Computed values

We ran PET-OMat-S (machine-learned potential) on HfGeSi (F222, no. 22) and found that its energy of formation is -0.4 eV/atom.

When rock salt titanium(III) nitride (Fm$\bar{3}$m, no. 225) is calculated with DFT (PBE), the volume is 10 Å³/atom. In the lab, TiN (Fm-3m) shows a volume of 9.49 Å³/atom (diffraction).

We ran PET-OMAD-S (machine-learned potential) on ordered Cd$_{0.5}$Hg$_{0.5}$S (P3m1, no. 156) (under biaxial strain of -2.4% in the (10$\bar{1}$0) plane) and found that its energy relative to the unstrained cell is 6.496 meV/atom and its mean in-plane stress, positive in tension is -1.754 GPa.

We ran DFT (PBE) on InB$_3$Al$_2$N$_6$ (P3m1, no. 156) and found that its calculated band gap is 0.7 eV.

When CoNi$_3$ (R$\bar{3}$m, no. 166) (-0.5% [0001] uniaxial strain) is calculated with PET-OMat-S (machine-learned potential), the volume is 11 Å³/atom.

We ran PET-OMAD-S (machine-learned potential) on wurtzite GaAs (P63mc) (-0.75% biaxial strain in the (0001) plane) and found that its lowest optical phonon at the zone centre (negative if imaginary) is 50.56 cm⁻¹.

We ran PET-OMat-S (machine-learned potential) on ordered Hf$_{0.5}$Ti$_{0.5}$N (P$\bar{3}$m1, no. 164) and found that its bulk modulus is 232 GPa.

We ran optB88-vdW on TlAlSSe (R3m, no. 160) (+2.25% (0001) biaxial strain, out-of-plane dimension fixed) and found that its energy relative to the unstrained cell is 9.323 meV/atom and its mean in-plane stress, positive in tension is 2.723 GPa.

We ran DFT (PBE) on ZnCd3O4 (P-43m) (+2.25% uniaxial strain along [001]) and found that its energy relative to the unstrained cell is 0.762 meV/atom and its uniaxial stress, positive in tension is 0.757 GPa.

When SrCrO$_2$ (P4/mmm, no. 123) is calculated with PBEsol+U, the net moment is 0.0 μB/atom.

We ran PBE+D3(BJ) on BiSbSe$_2$Te (R3m, no. 160) and found that its lattice constant a is 4.171 Å, its lattice constant c is 28.75 Å, its density is 7.085 g/cm³ and its mean distance to the nearest neighbour is 2.907 Å. When it is measured, a = 4.16, c = 29.41 Å (powder XRD of crushed crystals).

We ran PET-OMat-S (machine-learned potential) on BiSb (F-43m) and found that its volume is 46 Å³/atom.

When Sn2Ge3Si3 (Cm) is calculated with DFT (PBEsol), the volume is 24 Å³/atom.

We ran MEAM (force field) on MnFeCo$_3$Ni$_3$ (P4mm, no. 99) (-1% [110] uniaxial strain) and found that its volume is 11 Å³/atom.

When SnTiC$_2$ (R$\bar{3}$m, no. 166) is calculated with SCAN, the density of states within about 0.2 eV of the Fermi level is 0.169 states/eV per atom and the mean Fermi velocity is 5.046 10⁵ m/s.

We ran DFT (PBEsol) on ordered In$_{0.625}$Sc$_{0.375}$N (Cmm2, no. 35) (+1.5% (010) biaxial strain, out-of-plane dimension fixed) and found that its mean in-plane stress, positive in tension is 4.499 GPa.

When NiPt (R$\bar{3}$m, no. 166) is calculated with DFT-LDA, the density of states within about 0.2 eV of the Fermi level is 1.586 states/eV per atom, the mean Fermi velocity is 3.248 10⁵ m/s, the spin polarisation near the Fermi level is -53.49 % and the largest spin moment on one atom is 0.694 μB. Experiment gives Ni0.5Pt0.5 (alloy, Fm-3m) an ordered moment of 0.28 μB (for Ni, magnetic diffuse neutron scattering).

We ran DFT (PBE) on a sheet of TiSnS2Se2 (-0.5% biaxial strain in its plane) and found that its density of states within about 0.2 eV of the Fermi level is 0.151 states/eV per atom.

When an isolated sheet of ZrSnS$_2$Se$_2$ (in-plane ε$_{xx}$ = ε$_{yy}$ = -1.5%) is calculated with HSE06 hybrid DFT, the calculated band gap is 0.3 eV.

We ran DFT (PBE) on Ba2ZrPbO6 (P4/mmm) (+0.5% biaxial strain in the (110) plane) and found that its energy relative to the unstrained cell is 0.568 meV/atom and its mean in-plane stress, positive in tension is 1.302 GPa.

We ran DFT (PBEsol) on an isolated sheet of SbNbC$_2$ (+1.2% in-plane uniaxial strain perpendicular to the shortest lattice vector) and found that its mean distance to the nearest neighbour is 2.089 Å, its height between the outermost atoms is 3.636 Å, its shortest distance from Nb to its first shell of neighbours is 2.020 Å, its longest distance from Nb to its first shell of neighbours is 2.102 Å and its transverse strain in the plane is -0.447 %.

We ran GFN1-xTB (tight binding) on ordered AlP$_{0.25}$As$_{0.75}$ (Cc, no. 9) and found that its bulk modulus is 68 GPa.

We ran DFT (PBEsol) on ordered Si$_{0.5}$Ge$_{0.25}$Sn$_{0.25}$ (P$\bar{6}$m2, no. 187) (under biaxial strain of +1.2% in the (0001) plane) and found that its density of states within about 0.2 eV of the Fermi level is 0.134 states/eV per atom, its energy relative to the unstrained cell is 3.181 meV/atom and its mean in-plane stress, positive in tension is 1.812 GPa.

When Hf$_3$Si$_3$N$_8$ (R3, no. 146) is calculated with DFT (PBEsol), the mean electron mass is 1.05 m_e.